Calculated properties

TaNi5Al4 (P4/mmm) by HSE06 hybrid DFT → calculated energy gap 0.00 eV
wurtzite BeO (P63mc) by TM → calculated energy gap 7.62 eV [lab value: band gap 10.6 eV]
Sn3S4Se2 (C2/m) by HSE06+D3(BJ) → calculated energy gap 1.58 eV
LiSrAs (P-6m2) by TASK → calculated energy gap 1.82 eV
NiAs-type titanium monosulphide by HSEsol → calculated energy gap 0.00 eV
CoB2 (cobalt diboride) (P63/mmc, hexagonal) by HSE06 hybrid DFT → calculated energy gap 0.00 eV
InS (indium(II) sulfide) (R-3m, rhombohedral) by B1WC → calculated energy gap 1.59 eV [lab value: InS (orthorhombic, Pnnm): band gap 2.11 eV (single crystal, 10 K, optical absorption)]
BaAsSi (P-6m2) by HSE06 hybrid DFT → calculated energy gap 0.00 eV
BaSrCu2As2 (P-3m1, trigonal), in the unit cell of BaSrPt2As2 by HSE06 hybrid DFT → calculated energy gap 0.00 eV
V2CGe (R3m, rhombohedral) by DFT-LDA → calculated energy gap 0.00 eV [lab value: V2CGe (MAX phase, P63/mmc): band gap 0 eV (a metal, no gap)]
LuCaPO (R-3m, rhombohedral) by PBEsol+D3(BJ) → calculated energy gap 1.54 eV
HfPtSi (F-43m) by HSE06 hybrid DFT → calculated energy gap 1.72 eV
BeZn2Se3 (Imm2, orthorhombic), in the unit cell of BeZn2S3 by AM05 → calculated energy gap 2.28 eV
cassiterite (tin(IV) oxide), (110) plane strained biaxially by +3.6% by HSE06 hybrid DFT → calculated energy gap 2.09 eV [lab value: unstrained SnO2 (P42/mnm): band gap 3.47 eV (298 K)]
Cu3TaS3Te (R3m, rhombohedral), sheared by +1.12% between the [0001] and [1-100] axes by evGW0@PBEsol (remark: doubtful: the step to a band edge, which was taken from another method's bands, may not hold here) → calculated energy gap 2.66 eV
TiNbAu (P4/nmm) by HSE06 hybrid DFT → calculated energy gap 0.00 eV
IrRuO4 (P-421m, tetragonal), (2,2) superlattice by HISS → calculated energy gap 0.00 eV
rock-salt MgSe (Fm-3m) by vdW-DF3-opt1 → calculated energy gap 1.87 eV [lab value: MgSe (zinc blende, F-43m): band gap 4.05 eV (300 K)]
LuCuS2 (P3m1, trigonal) by rSCAN → calculated energy gap 1.74 eV
CsRbCd2Bi2 (P4mm, tetragonal), in the unit cell of CsRbMg2Bi2 by HSE06 hybrid DFT → calculated energy gap 0.00 eV
Cd3N2 (cadmium nitride) (P-3m1, trigonal), in the unit cell of Ca3N2 by HSE06 hybrid DFT → calculated energy gap 0.00 eV
Pt3Ni3Ge2Si (P-62m) by SCAN → calculated energy gap 0.00 eV
Mg5Zn (P-62m, hexagonal) by LAK → calculated energy gap 0.00 eV
HfMoNiSi2 (I-4m2) by r²SCAN+rVV10 → calculated energy gap 0.00 eV